Calculated properties

## HfCo2Si2 (space group I4/mmm, #139)
DFT (PBEsol) results
theoretical bandgap energy: 0.00 eV

## thortveitite-type magnesium pyroarsenate, +2% biaxial strain in the (001) plane
DFT (PBE) results
lattice parameter a: 6.747 Å
unit-cell parameter b: 8.849 Å
c-axis length: 4.779 Å
crystal density: 3.728 g cm⁻³
average nearest-neighbor distance: 1.782 Å
distance from magnesium to the closest atom in its first coordination shell: 2.093 Å
measured: Mg2As2O7 (C2/m): a = 6.567, b = 8.524, c = 4.739 Å (X-ray diffraction, on the paper's own axes); unstrained Mg2As2O7 (thortveitite type, C2/m): density 4.004 g/cm³ (X-ray density)

## NiCoFeMn (space group Cmmm, #65), at 1.5 GPa
DFT (LDA) results
lattice parameter a: 6.959 Å
unit-cell parameter b: 9.529 Å
c-axis length: 2.374 Å
crystal density: 9.639 g cm⁻³
average nearest-neighbor distance: 2.360 Å
average of the 12 shortest interatomic distances from the Co site: 2.400 Å

## ordered W0.75Mo0.25Te2 (space group Pm, #6), +3.38% shear strain between [001] and [100]
rev-vdW-DF2 results
density of states within about 0.4 eV of the Fermi energy: 0.314 states/eV per atom